formula & space group & system & method & remark & result & experiment \\
\hline
rutile-structured TiO2 with Ti-site co-substitution of 1 Y and 1 Ta per 8-f.u. supercell & - & lowest arrangement found, stress-free, space group Cm, the ideal rutile cell's axes a ≤ b & r2SCAN+rVV10 & not checked against measurements & lattice parameter a 4.690 Å; lattice constant b 4.690 Å; c-axis length 3.037 Å; formula-unit volume 33.38 Å^3; maximum lattice angle deviation from 90° 1.8 deg & - \\
polar orthorhombic ZrO2 with Ge substituting for 6.25% of the cations & - & (111) film at -2% biaxial strain, one quasi-random Zr30Ge2O64 cell & LDA & not checked against measurements & lattice parameter a 5.191 Å; b 4.957 Å; unit-cell parameter c 4.984 Å & - \\
wurtzite AlN with Mg on 25% of the cation sites and Sn on 25% of the cation sites & - & stress-free, one quasi-random Al24Mg12Sn12N48 cell & LDA & not checked against measurements & lattice parameter a 3.242 Å; unit-cell parameter c 5.180 Å & - \\
Na+Al co-substituted rocksalt ZnO (cation-site fractions: 16.7% Na, 16.7% Al) & - & stress-free, one quasi-random Zn32Na8Al8O48 cell & r²SCAN & not checked against measurements & lattice parameter a 4.260 Å & - \\
anatase TiO2 supercell of 8 formula units with 2 Ti replaced by Sc and 1 O vacancy & - & lowest arrangement found, stress-free, space group P1, the ideal anatase cell's axes a ≤ b & LDA & not checked against measurements; the anatase cell is probably only metastable; the anatase cell is partly reconstructed & lattice parameter a 3.460 Å; lattice constant b 3.621 Å; c-axis length 10.562 Å; formula-unit volume 31.91 Å^3; maximum lattice angle deviation from 90° 14.8 deg & - \\
InAgLi2 & F-43m, cubic & - & PBEsol & - & lattice parameter a 6.484 Å & a = 6.58 Å (X-ray powder diffraction) \\
wurtzite GaN carrying Mg on the cation sublattice at 2.08% site occupancy and O on the anion sublattice at 2.08% site occupancy & - & stress-free, one quasi-random Ga47MgN47O cell & LDA & not checked against measurements & lattice parameter a 3.156 Å; unit-cell parameter c 5.142 Å & - \\
Hf0.5Zr0.5O2:In (Pca2₁, 18.8% cation-site substitution, 4.69% of O sites vacant for charge balance) & - & stress-free, one quasi-random Hf13Zr13In6O61 cell & r2SCAN+rVV10 & not checked against measurements; the polar phase is strongly distorted; a more distorted form of the stress-free polar phase is lower & lattice parameter a 5.205 Å; b 5.084 Å; unit-cell parameter c 5.091 Å & - \\
rock-salt ScSb & Fm-3m, cubic & - & r²SCAN & without dispersion, so weakly bound layers or chains may lie too far apart & lattice parameter a 5.882 Å & a = 5.859 Å (NaCl type) \\
sphalerite-type GaN with Ca and Hf occupying 8.33% and 8.33% of the cation sublattice, respectively & - & stress-free, one quasi-random Ga40Ca4Hf4N48 cell & r2SCAN+rVV10 & not checked against measurements & lattice parameter a 4.586 Å & - \\
Ru4LaB4 & P4_2/n, tetragonal & - & r²SCAN & - & lattice parameter a 7.562 Å; c-axis length 3.990 Å & a = 7.541, c = 4.012 Å (NdCo4B4 type) \\
full-Heusler InZrNi2 & - & - & PBEsol & - & lattice parameter a 6.231 Å & a = 6.288 Å \\
a (001) superlattice of rutile TiO2 and SnO2 & - & 1 and 3 cation planes in turn, stress-free, space group Cmmm, the ideal rutile cell's axes a ≤ b & LDA & not checked against measurements & lattice parameter a 4.680 Å; lattice constant b 4.680 Å; c-axis length 3.133 Å; formula-unit volume 34.31 Å^3; maximum lattice angle deviation from 90° 0.1 deg & - \\
rutile-structured TiO2 with 1 lanthanum substituted for titanium and 1 interstitially incorporated hydrogen per 8 formula units & - & lowest arrangement found, stress-free, space group P1, the ideal rutile cell's axes a ≤ b & LDA & not checked against measurements; the rutile cell is partly reconstructed & lattice parameter a 4.864 Å; lattice constant b 4.940 Å; c-axis length 2.951 Å; formula-unit volume 35.01 Å^3; maximum lattice angle deviation from 90° 9.1 deg & - \\
layered hexagonal ZnO, held flat & - & stress-free & r2SCAN+rVV10 & - & lattice parameter a 3.412 Å; unit-cell parameter c 4.447 Å & - \\
Ruddlesden-Popper Sr2TiO4 with 2 K_Sr + 2 Ta_Ti in a supercell of 4 formula units & - & lowest arrangement found, stress-free, space group Cm, the ideal Ruddlesden-Popper cell's axes a ≤ b & PBEsol & not checked against measurements; its symmetry isn't settled & lattice parameter a 3.928 Å; lattice constant b 3.928 Å; c-axis length 12.729 Å; formula-unit volume 98.22 Å^3; avg. ∠M–X–M (X = anion linking MX₆ octahedra) 174.4 deg; maximum lattice angle deviation from 90° 0.1 deg & - \\
GaN with 8.33% cation-site Lu doping in the layered-hexagonal (h-BN-type) phase, layers held planar & - & clamped to the wurtzite phase's (0001) plane at +3% biaxial strain, one quasi-random Ga44Lu4N48 cell & r2SCAN+rVV10 & not checked against measurements & lattice parameter a 3.318 Å; unit-cell parameter c 4.771 Å & - \\
perovskite SrTiO3 & - & (001) film at -3% biaxial strain, space group I4cm, pseudocubic axes a ≤ b & LDA & not checked against measurements & lattice parameter a 3.738 Å; lattice constant b 3.738 Å; c-axis length 3.983 Å; formula-unit volume 55.66 Å^3; avg. ∠M–X–M (X = anion linking MX₆ octahedra) 166.6 deg & - \\
polar orthorhombic (Pca21) ZrO2 with Al on 12.5% of the cation sites, Ti on 6.25% of the cation sites and compensating vacancies on 3.12% of the O sites & - & stress-free, one quasi-random Zr26Al4Ti2O62 cell & HSE06 & not checked against measurements; the polar phase is strongly distorted & lattice parameter a 5.279 Å; b 4.987 Å; unit-cell parameter c 5.084 Å & - \\
AlN in the wurtzite structure with 12.5% Mg and 12.5% Hf cation substitution and with doped and dopant-free cation planes alternating along c & - & stress-free, Al36Mg6Hf6N48 cell & r2SCAN+rVV10 & not checked against measurements & lattice parameter a 3.194 Å; unit-cell parameter c 5.058 Å & - \\
orthorhombic Pca21 HfO2 in which Ce occupies 12.5% of the cation sites as a cluster of neighbouring dopants & - & stress-free, Hf28Ce4O64 cell & r2SCAN+rVV10 & - & lattice parameter a 5.269 Å; b 5.075 Å; unit-cell parameter c 5.105 Å & - \\
layer-ordered wurtzite AlN with B on 8.33% of cation sites, filling one basal plane after the next adjacent one & - & stress-free, Al44B4N48 cell & HSE06 & not checked against measurements & lattice parameter a 3.072 Å; unit-cell parameter c 4.897 Å & - \\
TiO2 (rutile) & - & (101) film at -2% biaxial strain, space group P21/c, the ideal rutile cell's axes & LDA & not checked against measurements & lattice parameter a 4.512 Å; lattice constant b 4.460 Å; c-axis length 2.933 Å; formula-unit volume 29.50 Å^3; maximum lattice angle deviation from 90° 1.9 deg & - \\
Zr-doped rutile TiO2 (1 Zr replacing Ti in 8 formula units) & - & (101) film clamped to the lattice of RuO2, space group P-1, the ideal rutile cell's axes & PBEsol & not checked against measurements; for one orientation of the dopants & lattice parameter a 4.632 Å; lattice constant b 4.466 Å; c-axis length 2.999 Å; formula-unit volume 31.00 Å^3; maximum lattice angle deviation from 90° 1.9 deg & - \\